Computed values

[SCAN] GaBi (gallium bismuthide) (F-43m), with the lattice vectors of GaSb: calculated E_gap = 0.00 eV
[DFT (PBE)] MgO (magnesia) (P63mc) (remark: without LO-TO splitting): highest optical phonon frequency at Γ = 637 cm⁻¹ [expt.: MgO (rocksalt, Fm-3m): highest zone-centre phonon 396 cm⁻¹ (single crystal, 300 K, infrared spectroscopic ellipsometry)]
[rev-vdW-DF2] PbO (lead monoxide), 2D form: conduction band minimum below the vacuum level = 2.11 eV
[DFT (PBE)] HgGeNAs (P3m1): average volume per atom = 20.7 Å3/atom
[WC] MgZnO2 (P3m1), -1% equibiaxial strain in (0001): average volume per atom = 11.7 Å3/atom
[PBE+D3(BJ)] MoReS4 (P-6m2), pressure: 0.5 GPa: average volume per atom = 16.8 Å3/atom
[GFN1-xTB (tight binding)] Mo2S3Se (P-3m1), (0001) plane strained biaxially by +3%, remaining dimensions unchanged (remark: doubtful: it relaxed to a cell whose proportions differ from the given one's by over 8%): mh* (harmonic average over directions) = 1.184 m_0, total energy per atom referenced to zero strain = 17.94 meV atom⁻¹, average in-plane stress (tensile positive) = 4.894 GPa
[LAK] SrTaSbO6 (F-43m): average volume per atom = 13.7 Å3/atom